Calculated properties

PtAg₂Zn₃ intermetallic (P4/mmm, tetragonal)
functional: HSE06
bulk elastic modulus: 106 GPa

Be₂Cd₃STe₄ (Imm2, orthorhombic), at 8 GPa
functional: r2SCAN
largest Cd–ligand distance in the first coordination shell: 2.749 Å
volume strain εV: -11.87 %

HfZr₄Cu intermetallic (P4/mmm, tetragonal)
functional: r2SCAN
calculated E_gap: 0.00 eV

Sn5Si2C (P3m1), at 4 GPa
functional: PET-OMAD-S (machine-learned potential)
cell volume per atom: 24.1 Å³ per atom

kesterite Cu₂MnSnS₄
functional: PBEsol
remark: not the ground state
cell volume per atom: 19.6 Å³ per atom

Pb₃Si₅ (lead silicide) (I-42m, tetragonal), on the lattice of Sn3Si5
functional: PBEsol
softest optical mode frequency at q = 0 (negative if unstable): 35.22 cm-1

Li₂ScGaSe₄ (lithium scandium gallium selenide) (I-4, tetragonal)
functional: MACE-MPA-0 (machine-learned potential)
C44: 18.31 GPa
ν_VRH: 0.306
polycrystalline P-wave velocity: 3.585 km/s
S-wave velocity of the polycrystalline material: 1.894 km/s
elastic-constant Debye temperature TD: 213.5 K

GeF₄ (I-43m, cubic), at 1 GPa
functional: rVV10
softest optical mode frequency at q = 0 (negative if unstable): 155.4 cm-1

TaPdAl intermetallic (I4mm, tetragonal)
functional: HSE03
calculated E_gap: 0.00 eV

TaRu (Cmmm)
functional: r2SCAN
average DOS within approximately ±0.4 eV of the Fermi level: 0.767 states/eV per atom

CoPt₂Ni intermetallic (P2/m, monoclinic), +2.4% biaxial strain in the (001) plane
functional: LDA
total magnetic moment per atom: 0.77 Bohr magnetons per atom

Cd5SnS4Te2 (P3m1)
functional: r2SCAN
CBM effective mass: 0.21 m_e

BaRaZrSnO₆ (F-43m, cubic)
functional: LAK
mixing enthalpy with respect to Fm-3m Ra₂ZrSnO₆ and Fm-3m Ba₂ZrSnO₆: 1.792 meV per atom

ordered Mg₀.₅Hg₀.₅S (R-3m, rhombohedral)
functional: r2SCAN
C44: -1.37 GPa

W4CuGa (I422)
functional: r2SCAN
formation energy from the elements: 0.28 eV atom⁻¹

HfTa₃Nb₂C₆ (hafnium tantalum niobium carbide) (P3m1, trigonal)
functional: r2SCAN
phonon-limited in-plane resistivity ρab at 300 K: 28.38 micro-ohm cm
ρph(300 K) along c: 34.17 micro-ohm cm
electron-phonon coupling constant λ: 0.853
average distance an electron travels between collisions at 300 K: 3.606 nm

ScPd2Cu (P4/mmm)
functional: LDA
softest optical mode frequency at q = 0 (negative if unstable): 148.6 cm-1

BaAgCuZn intermetallic (R3m, rhombohedral)
functional: HSE06
remark: doubtful
average electron speed at the Fermi level: 6.529 10⁵ m/s

CoIn2 (P4/mmm)
functional: PBEsol
cell volume per atom: 18.8 Å³ per atom
lab value: CoIn2 (Fddd): volume = 18.46 Å³/atom (diffraction)

Ba₃STe₂ (P-3m1, trigonal)
functional: r2SCAN
elastic-constant Debye temperature TD: 196.1 K

ScBa2TaO6 (Amm2)
functional: PBEsol
remark: doubtful
mh* (harmonic average over directions): 1.672 m_e

Pd₆In₃Tl₂Ga intermetallic (Cmmm, orthorhombic)
functional: SevenNet-l3i5 (machine-learned potential)
cell volume per atom: 18.5 Å³ per atom

ordered MgS₀.₈Te₀.₂ (I-4m2, tetragonal)
functional: HSE06
CBM effective mass: 0.28 m_e

Pt2AgZn (P4/mmm)
functional: AM05
formation energy from the elements: -0.28 eV atom⁻¹